Volume, by material and method

### C7H3N2O6Rb (C2/c)
| source | value | notes |
|---|---|---|
| r2SCAN+rVV10 | 11.96 Å³/atom | calculated |
| lab | 12.74 Å³/atom | 293 K, diffraction |

### gamma-ZrH
| source | value | notes |
|---|---|---|
| GGA-PBE | 13.1 Å³/atom | calculated |
| GGA-PBEsol | 12.71 Å³/atom | calculated |
| LDA | 12.39 Å³/atom | calculated |
| lab | 13.01 Å³/atom | diffraction |

### 6H-Ba3InRu2O9
| source | value | notes |
|---|---|---|
| r²SCAN | 14.11 Å³/atom | calculated |
| lab | 14.11 Å³/atom | diffraction |

### Na4NiTeO6 (P-1)
| source | value | notes |
|---|---|---|
| r2SCAN+U | 11.41 Å³/atom | calculated |
| PBE+U | 11.95 Å³/atom | calculated |
| lab | 11.50 Å³/atom | 293 K, diffraction |

### Mg5Pd2 (P63/mmc)
| source | value | notes |
|---|---|---|
| r²SCAN | 18.88 Å³/atom | calculated |
| lab | 18.99 Å³/atom | diffraction |

### SiC6P2H18Cl4 (P21/c)
| source | value | notes |
|---|---|---|
| HSE06+D3 | 11.08 Å³/atom | calculated |
| PET-OMAD-S+D3(BJ) (machine-learned potential) | 10.27 Å³/atom | calculated |
| r2SCAN+D3(BJ) | 10.86 Å³/atom | calculated |
| lab | 11.17 Å³/atom | 120 K, diffraction |

### orthorhombic GdMnO3
| source | value | notes |
|---|---|---|
| HSE06 | 11.62 Å³/atom | calculated |
| LDA | 10.51 Å³/atom | calculated |
| BEEF-vdW | 12.11 Å³/atom | calculated |
| lab | 11.59 Å³/atom | diffraction |

### Rb2GdGaSi4O12 (C2/c)
| source | value | notes |
|---|---|---|
| r²SCAN | 15.42 Å³/atom | calculated |
| lab | 15.41 Å³/atom | 293 K, diffraction |

### Cs3Y2Br9 (R-3c)
| source | value | notes |
|---|---|---|
| r2SCAN+rVV10 | 36.04 Å³/atom | calculated |
| lab | 37.16 Å³/atom | diffraction |

### La3MnBi5 (P63/mcm)
| source | value | notes |
|---|---|---|
| r²SCAN | 30.34 Å³/atom | calculated |
| GGA-PBE | 30.27 Å³/atom | calculated |
| r2SCAN+rVV10 | 29.73 Å³/atom | calculated |
| lab | 29.46 Å³/atom | 193 K, diffraction |

### HgIn2S4 (Fd-3m)
| source | value | notes |
|---|---|---|
| GGA-PBE | 24.1 Å³/atom | calculated |
| HSE06 | 23.27 Å³/atom | calculated |
| PBE0 | 23.24 Å³/atom | calculated |
| lab | 22.57 Å³/atom | diffraction |

### K3Nb2AsSe11 (Cc)
| source | value | notes |
|---|---|---|
| GGA-PBEsol | 27.15 Å³/atom | calculated |
| LDA | 25.43 Å³/atom | calculated |
| r²SCAN | 28.88 Å³/atom | calculated |
| lab | 27.76 Å³/atom | diffraction |

### C5H3CoN8NaO2 (C2/c)
| source | value | notes |
|---|---|---|
| r2SCAN+rVV10 | 11.52 Å³/atom | calculated |
| lab | 12.08 Å³/atom | 293 K, diffraction |

### DyAl3Cl12 (P3112)
| source | value | notes |
|---|---|---|
| r2SCAN+rVV10 | 29.47 Å³/atom | calculated |
| lab | 31.05 Å³/atom | diffraction |

### tetragonal spinel CuCr2O4
| source | value | notes |
|---|---|---|
| HSE06 | 10.08 Å³/atom | calculated |
| r²SCAN | 10.04 Å³/atom | calculated |
| HSE06+D3 | 9.84 Å³/atom | calculated |
| lab | 10.10 Å³/atom | 293 K, diffraction |
| lab | 10.13 Å³/atom | 295 K, diffraction |

### cubic SiB6
| source | value | notes |
|---|---|---|
| GGA-PBEsol | 9.937 Å³/atom | calculated |
| r²SCAN | 10.06 Å³/atom | calculated |
| PBE0 | 9.94 Å³/atom | calculated |
| lab | 10.06 Å³/atom | diffraction |